Task: estimate the r²SCAN+rVV10 result for Pt₂CuAg [R3̄m].
Answer: average volume per atom 14.6 A^3/atom

Q: What does HSE06 give for monoclinic Cu₂SiS₃?
A: The theoretical smallest direct band-gap energy Eg,dir is 2.51 eV.
When it is measured, the band gap is 2.56 eV (powder).

Q: What does PBEsol give for the (111) surface of Y4Sb3O [P4/nmm]?
A: The specific surface energy is 0.78 J/m2.

Task: estimate the r2SCAN result for the (132) surface of Ir5Si4 [P4/m].
Answer: specific surface energy 1.16 J/m2

Q: What does r2SCAN give for Sr₃NiCu₃ [C2/m]?
A: The ΔEf is -0.01 eV atom⁻¹.

Q: What does r2SCAN give for Zr₃Te₄ [P6₃/m]?
A: The net spin moment is 0.00 Bohr magnetons per atom.

Q: What does r2SCAN give for the (015) surface of NbReB₂ [Amm2]?
A: The specific surface energy is 2.56 J/m2.

Q: What does r2SCAN give for CdSiN₂ [I4̄2d]?
A: The net spin moment is 0.00 Bohr magnetons per atom.

Task: estimate the HSE06 result for CaAlGeN₃ [Cc].
Answer: theoretical VBM–CBM gap 4.63 eV

Task: estimate the r2SCAN result for Li₄Ir₇As₆ [Im3̄m].
Answer: average volume per atom 15.0 A^3/atom

Task: estimate the SCAN result for YHf₅Zr₁₀O₂₉Cl [P1].
Answer: density 7.04 g/cm3

Q: What does r2SCAN give for Cd2TeSe [R3m] (elements: metals)?
A: The minimum swap energy ΔE_swap over pairs of unlike atoms is 4.02 eV.

Task: estimate the PBEsol result for the (101̄1) surface of Ta₃₆SnSi₁₇C₁₈ [P6̄m2].
Answer: specific surface energy 2.49 J/m2

Q: What does r2SCAN give for Tm₂YSiO₅N [Cmc2₁]?
A: The density is 7.27 g/cm3 and the energy relative to competing phases is 39 meV atom⁻¹.

Q: What does r2SCAN give for CdBeF4 [I41/amd]?
A: The average volume per atom is 11.8 A^3/atom.

Task: estimate the HSE06 result for HgCd₃Ta₄O₁₄ [C2/m].
Answer: theoretical VBM–CBM gap 3.29 eV

Task: estimate the r2SCAN result for Fe₄Pt₄Ge [I4/mmm].
Answer: density 14.29 g/cm3, cohesive energy per atom 5.26 eV atom⁻¹ and density of states at the Fermi level 0.515 per eV per atom

Q: What does r2SCAN give for MgZnO₂ [P2/m]?
A: The ΔEf is -2.17 eV atom⁻¹.

Task: estimate the HSE06, as a correction to r²SCAN+rVV10 result for the (100) surface of KNaBi2Ti2O8 [P21] (against: CdTe).
Answer: HSE06 depth of the valence band maximum below the vacuum level 4.83 eV and electron affinity χ calculated with HSE06 0.91 eV

Q: What does G0W0 with spin-orbit coupling give for MgAl6As4Se4 [F-43m]?
A: The theoretical VBM–CBM gap is 2.56 eV.

Q: What does r²SCAN+rVV10 give for Sr₂CdAs₂ [Cmc2₁]?
A: The theoretical VBM–CBM gap is 0.84 eV.

Q: What does r2SCAN give for MgHgSe₂ [R3̄m]?
A: The density is 5.64 g/cm3, the energy relative to competing phases is 83 meV atom⁻¹ and the cohesive energy per atom is 2.59 eV atom⁻¹.

Task: estimate the r2SCAN result for Sc₄Bi₂O [I4/mmm].
Answer: density 6.90 g/cm3, energy relative to competing phases 104 meV atom⁻¹, cohesive energy per atom 4.72 eV atom⁻¹ and density of states at the Fermi level 0.52 per eV per atom

Q: What does RPBE give for the (110) surface of Ca₂ZnN₂ [I4/mmm]?
A: The ΔE_N (RPBE) is 1.57 eV.

Task: estimate the r²SCAN+rVV10 result for ThPtPb [F4̄3m].
Answer: theoretical VBM–CBM gap 0.08 eV

Task: estimate the r²SCAN+U+rVV10 result for Ba3NiO4 [R-3].
Answer: elongation of the Wulff shape 1, Wulff shape flatness 1.2, area fraction of the dominant facet family in the Wulff shape 21 %, mean surface energy of the equilibrium morphology 0.86 J/m2, energy of formation of a 5 nm nanocrystal -2.293 eV atom⁻¹ and Wulff shape sphericity Ψ 0.95

Q: What does r²SCAN+rVV10 give for the (001) surface of Li3TlCd6In2Te4Se8 [P-4]?
A: The specific surface energy is 0.38 J/m2.

Q: What does r2SCAN give for CaRu₂B₂ [Fddd]?
A: The ΔEf is -0.41 eV atom⁻¹.

Q: What does r2SCAN give for the (001) surface of ZrGaAlGe [I4̄m2]?
A: The specific surface energy is 0.98 J/m2.

Q: What does r2SCAN give for the (101) surface of molybdenum monoboride [Pnma]?
A: The vacuum work function is 4.69 eV.

Q: What does r2SCAN give for Ta3Pt2B4 [Immm]?
A: The density is 15.76 g/cm3, the energy relative to competing phases is 16 meV atom⁻¹, the cohesive energy per atom is 7.42 eV atom⁻¹ and the density of states at the Fermi level is 0.33 per eV per atom.

Task: estimate the r²SCAN+D4 result for hydrogen silsesquioxane [Ccc2].
Answer: net spin moment 0.00 Bohr magnetons per atom